Calculated properties

With DFT-r2SCAN, we obtain for Fe₂CrCSn (P4/mmm, #123) (-3% uniaxial strain along [001]) (remark: without LO-TO splitting) a highest phonon wavenumber at q = 0 (without LO–TO splitting) of 655 cm-1. With DFT-HSE06, we obtain for the magnesium zirconium nitride MgZrN₂ (R-3m, #166) a theoretical E_gap of 2.02 eV. Calculations on alpha-NaFeO2-type SrHfN₂ (R-3m, #166) (+2% biaxial strain in the (0001) plane) with DFT-r2SCAN yield a cell volume per atom of 14.7 A^3/atom. Calculations on lead hafnate (PbHfO₃) (R3m, #160) with DFT-HSE06 yield a theoretical direct band gap of 4.094 eV. Experiment gives PbHfO3 (perovskite, Pbam) a band gap of 3.4 eV (optical measurement).